aragonite-type BaCO3: calculated and measured properties

Volume: calculated: optB86b-vdW 15.02 Å³/atom; PET-OMat (a learned potential that was trained on PBE), at its own relaxed structure and not DFT's 16.01 Å³/atom; rev-vdW-DF2 15.12 Å³/atom; PET-OMATPES (a learned potential that was trained on r2SCAN), at its own relaxed structure and not DFT's 15.23 Å³/atom; PBE0 15.41 Å³/atom; r²SCAN 15.26 Å³/atom; BEEF-vdW 16.05 Å³/atom; revTPSS 15.42 Å³/atom; LDA 14.2 Å³/atom; revPBE+D3 15.52 Å³/atom; AM05 15.28 Å³/atom; PBE 15.77 Å³/atom; HSE06 15.43 Å³/atom; PBEsol 14.91 Å³/atom | measured: 15.22 Å³/atom (diffraction)